At the r²SCAN level, a neutral vacancy on the Nb sublattice in HfNbC$_{2}$ [P4/mmm, #123] (32-atom supercell) shows a DOS near E$_{F}$ (about ±0.4 eV) of 0.231 states/eV per atom.
In experiments on ZnGeN2 (Pna21), the volume is 11.40 Å³/atom (diffraction). According to PET-OMat-S+D3(BJ) (machine-learned potential), ZnGeN2 [R3m] has a volume of 11.7 Å^3/atom.
According to r²SCAN, an Au$_{9}$HgSn$_{2}$(100) slab [C2, #5] (13.1 Å thin film) has a DOS near E$_{F}$ (about ±0.2 eV) of 0.274 states/eV per atom.
According to r²SCAN, Ge substituting for Sb in Na3SbO4 [P-43n] (1 in 4) (remark: doubtful) has a substitution energy of 1.02 eV.
According to GGA-PBE, ordered Hf$_{0.5}$Zr$_{0.5}$RuSb [R3m, #160] has a DOS near E$_{F}$ (about ±0.2 eV) of 1.292 states/eV per atom.
According to LDA, Sn$_{3}$SiGe$_{3}$C [P3m1, #156] (remark: doubtful: it includes the strain energy of another functional's geometry) has an alloy formation enthalpy from the P3m1 parent compounds Sn$_{3}$SiGe$_{4}$ and Sn$_{3}$SiC$_{4}$ of 265.1 meV per atom.
At the PET-OMat-S (machine-learned potential) level, neutral interstitial Pd in PdNiSi$_{2}$ [P2$_{1}$/m, #11] (32-atom supercell, elemental reference states) shows an E$_{f}$ of 0.12 eV.
According to MACE-MPA-0 (machine-learned potential), BaSrTiSnO$_{6}$ [F$\bar{4}$3m, #216] has a G$_{VRH}$ of 93.86 GPa, an E$_{Hill}$ of 233.1 GPa and a max. Γ phonon freq. (computed cell) of 742.3 cm⁻¹.
In experiments on Au (Fm-3m), the shear modulus is 27 GPa (approximate value), the Young's modulus is 80 GPa (fcc, 298 K), the C11 is 186 GPa (fcc, single crystal, 298 K), the C12 is 163.8 GPa (single crystal), the C44 is 43.6 GPa (fcc, single crystal) and the Poisson's ratio is 0.42 (fcc). At the PET-MAD-S 1.6 (machine-learned potential) level, Au [Fm$\bar{3}$m, #225] shows a G$_{VRH}$ of 22.07 GPa, an E$_{Hill}$ of 62.33 GPa, a C$_{11}$ of 140.4 GPa, a C$_{12}$ of 106.7 GPa, a C$_{44}$ of 26.44 GPa and a polycrystalline Poisson's ratio ν (Hill average) of 0.412.
Measurements on NaCl (Fm-3m) find an electron affinity of 0.5 eV (single crystal, from Ag vacuum threshold minus Ag contact barrier, internal photoemission threshold). At the MS2 level, a rock-salt NaCl(001) slab (14.0 Å thin film) shows an electron affinity χ of 1.19 eV.
At the AM05 level, a substitutional As impurity at the Si site in Ta$_{2}$Si [I4/mcm, #140] (doped with 25% arsenic) shows a DOS near E$_{F}$ (about ±0.4 eV) of 0.622 states/eV per atom.
According to GGA-PBE, a substitutional N impurity at the O site (next to 3 Mg and 1 Zn) in ordered Mg$_{0.5}$Zn$_{0.5}$O [P3m1, #156] (substitution level 1/16) has a unit-cell parameter a of 3.296 Å, a c-axis lattice parameter of 10.51 Å, a mean dopant-site bond length (CN = 4) of 2.014 Å and a relative change in mean atomic volume of 0.661 %.